Computed values

| Formula | Symmetry | Case | experiment | Theory | Remark | Result |
|---|---|---|---|---|---|---|
| tetragonal UIrSi3 | I4mm | substitutional Pd impurity at the Ir site, 1 in 5 | - | PBEsol+SOC | doubtful | average DOS within approximately ±0.4 eV of the Fermi level 1.237 states/eV per atom; net magnetic moment of the simulation cell (spin only) 7.916 μ_B; maximum atom-resolved spin moment 1.536 μ_B; maximum absolute site-resolved orbital moment m_orb 1.894 μ_B |
| Zr5AgSn3 | P63/mcm | Al substituting for Ag, 1 in 4 | - | DFT-PBEsol | - | average DOS within approximately ±0.4 eV of the Fermi level 0.713 states/eV per atom |
| tetragonal MgY2ScC | P4/mmm | substitutional Cd impurity at the Sc site, 1 in 6 | - | r2SCAN+rVV10 | - | average DOS within approximately ±0.4 eV of the Fermi level 0.772 states/eV per atom |
| hexagonal MgSn2 | P-62m | - | - | DFT-HSE06 | - | average DOS within approximately ±0.4 eV of the Fermi level 0.446 states/eV per atom |
| tetragonal Sc5Se4 | I4/m | neutral Se monovacancy, 27-atom cell | - | HISS | - | average DOS within approximately ±0.4 eV of the Fermi level 0.673 states/eV per atom |
| Cs2PbPdCl6 | Fm-3m | - | - | DFT-PBEsol | - | average DOS within approximately ±0.4 eV of the Fermi level 0.344 states/eV per atom |
| rhombohedral Ti2InS | R3m | substitutional B impurity at the S site, 1 in 7 | - | DFT-PBEsol | - | average DOS within approximately ±0.4 eV of the Fermi level 0.674 states/eV per atom |
| monoclinic Ag6Zn6Sn | C2/m | neutral antisite Sn on the Zn sublattice (site 2 of 2), 26-atom cell | - | DFT-r2SCAN | - | average DOS within approximately ±0.4 eV of the Fermi level 0.234 states/eV per atom |
| Ti4ZnAl11 | P4mm | Ga substituting for Al (site 6 of 7), 9.09% Ga | - | DFT-HSE06 | - | average DOS within approximately ±0.4 eV of the Fermi level 0.262 states/eV per atom |
| ScTi3Fe8 | R3m | - | - | vdW-DF-C09 | doubtful | average DOS within approximately ±0.4 eV of the Fermi level 0.955 states/eV per atom; DOS spin polarization near EF -5.51 %; maximum atom-resolved spin moment 1.817 μ_B |
| orthorhombic Ca2Zn3GaGe4 | C222 | substitutional Bi impurity at the Ge site (site 1 of 3), 1 in 12 | - | DFT-PBEsol | - | average DOS within approximately ±0.4 eV of the Fermi level 0.238 states/eV per atom |
| rhombohedral SrLaTeSe | R3m | neutral Te monovacancy, 28-atom cell | - | DFT-PBEsol | - | average DOS within approximately ±0.4 eV of the Fermi level 0.549 states/eV per atom |
| trigonal Mg3Y3Ag2Zn | P31m | - | - | DFT-HSE06 | - | average DOS within approximately ±0.4 eV of the Fermi level 0.600 states/eV per atom |
| tetragonal IrAgCu6 | P4/mmm | neutral Cu monovacancy (next to 2 Ag, 8 Cu and 2 Ir), 32-atom cell | - | DFT-PBEsol | - | average DOS within approximately ±0.4 eV of the Fermi level 0.636 states/eV per atom |
| hexagonal WNi7 | P-6m2 | - | - | r2SCAN+rVV10 | - | average DOS within approximately ±0.4 eV of the Fermi level 1.206 states/eV per atom |
| monoclinic Bi5S7 | C2/m | neutral S monovacancy (site 3 of 4), 36-atom cell | - | DFT (LDA) | - | average DOS within approximately ±0.4 eV of the Fermi level 0.223 states/eV per atom |
| tetragonal SrRh2B2N | I4/mmm | neutral antisite B on the N sublattice, 30-atom cell | - | TM | - | average DOS within approximately ±0.4 eV of the Fermi level 0.334 states/eV per atom |
| UFe4Al8 | C2/m | - | UFe4Al8 (I4/mmm): ordered moment 1.08 μB (for Fe, the antiferromagnetic component of a canted Fe moment, at 4.2 K, by neutron diffraction, on a single crystal) | DFT-r2SCAN | doubtful: the cell isn't fully relaxed | average DOS within approximately ±0.4 eV of the Fermi level 0.595 states/eV per atom; DOS spin polarization near EF -46.44 %; maximum atom-resolved spin moment 2.457 μ_B |
| trigonal TiPt2S2Se4 | P-3m1 | neutral Ti monovacancy, 36-atom cell | - | r2SCAN+D3(BJ) | doubtful: the average over energy may be far from the value at the Fermi level itself, and can even change the other way | average DOS within approximately ±0.4 eV of the Fermi level 0.354 states/eV per atom |
| tetragonal Hf3Si2 | P4/mbm | substitutional Pt impurity at the Si site, 1 in 12 | - | vdW-DF2 | - | average DOS within approximately ±0.4 eV of the Fermi level 0.749 states/eV per atom |
| rhombohedral Zr6InC | R-3 | - | - | vdW-DF2 | - | average DOS within approximately ±0.4 eV of the Fermi level 1.018 states/eV per atom |
| Hf2Ti4In3 | C2/m | neutral Hf-on-Ti antisite (next to 1 Hf, 6 In and 5 Ti), 27-atom cell | - | HISS | - | average DOS within approximately ±0.4 eV of the Fermi level 0.490 states/eV per atom |
| MgLa7 | Fm-3m | - | - | DFT-PBEsol | - | average DOS within approximately ±0.4 eV of the Fermi level 1.285 states/eV per atom |
| orthorhombic ordered CaZn2Ge0.5Si1.5 | C222 | substitutional In impurity at the Si site (5-fold site), 1 in 9 | - | DFT (LDA) | - | average DOS within approximately ±0.4 eV of the Fermi level 0.214 states/eV per atom |